Calculated properties

CoCu (P-6m2), (11-20) slab, 4.9 Å thick film / r2SCAN / net spin moment 0.92 μ_B/atom
tungsten trisulfide (Pm-3m) / r2SCAN / average volume per atom 25.3 Å³/atom
yttrium niobate (P2/c), (001) slab, 7.9 Å thick film / PBEsol / E_surf 0.99 J/m2
Ge3Si3N8 (Pm), Sb incorporated on the Ge sublattice (Sb_Ge) (site 2 of 3), substitution level 1/6 / PBE+D3 (remark: doubtful: it includes the strain energy of another functional's geometry) / substitutional energy 4.04 eV
LuScP2 (P4/mmm), (110) slab, 10.9 Å thick film / LAK (remark: doubtful: it includes the strain energy of another functional's geometry) / E_surf 0.74 J/m2
tetragonal chalcocite (copper(I) sulfide), (001) slab, 13.0 Å thick film / PBEsol+D3(BJ) / conduction band minimum below the vacuum level 3.74 eV; vs experimental value: Cu2S (P21/c): electron affinity 4.25 eV (p-type)
ScGaAl2O6 (R3), neutral Al vacancy defect (Vac_Al) (site 1 of 2), vs. pure elements, 40 atoms/cell / MACE-MPA-0 (machine-learned potential) / E_form 10.75 eV
nickel, (111) slab, 7.9 Å thick film / LDA / E_surf 2.54 J/m2; vs experimental value: Ni (Fm-3m): mean surface energy 1.86 J/m² (in ultra high vacuum or helium)
PdRu3 (Imm2) / PBEsol / average distance between Pd and its 12 nearest neighbours 2.685 Å
PbSiGe2 (R3m) / revPBE / mean density of states in a window of roughly ±0.4 eV centred on E_F 0.137 states/eV per atom
rock-salt lithium chloride (Fm-3m), (110) slab, 8.9 Å thick film / PBEsol / E_surf 0.39 J/m2
rutile SnO2 (P42/mnm), (100) surface, 7.1 Å film / PBEsol / valence band maximum below the vacuum level 8.00 eV; vs experimental value: SnO2 (rutile, P42/mnm): ionisation energy 8.5 eV
Sb4Se3S3, two-dimensional structure / PBEsol+D3(BJ) (remark: doubtful: it includes the strain energy of another functional's geometry) / E_f -0.23 eV atom⁻¹
molybdenum disulfide, neutral Mo vacancy defect (Vac_Mo) in a sheet, supercell size: 36 atoms / RPBE / conduction band minimum below the vacuum level 5.40 eV
In2SeS (R3m), two-dimensional structure, layer number N = 1 / GLLB-SC / calculated lowest direct bandgap 3.072 eV
Sc3GaBAl3N8 (Pm) / r2SCAN / average volume per atom 11.5 Å³/atom
Al3PAs2 (I-4m2), neutral Al vacancy defect (Vac_Al) (next to 4 As), vs. pure elements, 30 atoms/cell / r2SCAN / E_form 4.91 eV
BaSrSnTiO6 (Pmm2) / rigid-ion Morse (force field) (remark: doubtful) / average volume per atom 13.1 Å³/atom
FeCoNi (P3m1) / PET-OMat-S (machine-learned potential) / B_0 168 GPa; vs experimental value: FeCoNi (alloy, Fm-3m): bulk modulus 177 GPa (from single-crystal sound velocities)
GeSi2 (P3m1), (11-20) slab, H-terminated 5.9 Å slab / PBE / conduction band minimum below the vacuum level 3.28 eV
Sb6SSe4Te4 (Cm), neutral S self-interstitial (S_i), vs. pure elements, 30 atoms/cell / rVV10 / E_form 1.01 eV
HfSnO4 (I41md), neutral Hf-on-Sn antisite (Hf_Sn), vs. pure elements, 24 atoms/cell / PBEsol / E_form -5.73 eV
InSb3SeS2Te3, sheet / HSE06@PBE (remark: doubtful) / conduction band minimum below the vacuum level 4.71 eV
CeCo2Si2 (I4/mmm, No. 139), neutral cobalt-on-cerium antisite defect, 25 atoms per supercell / PBEsol / mean outward displacement of first-shell atoms from the defect site -0.007 Å / maximum atomic displacement in the host lattice 0.055 Å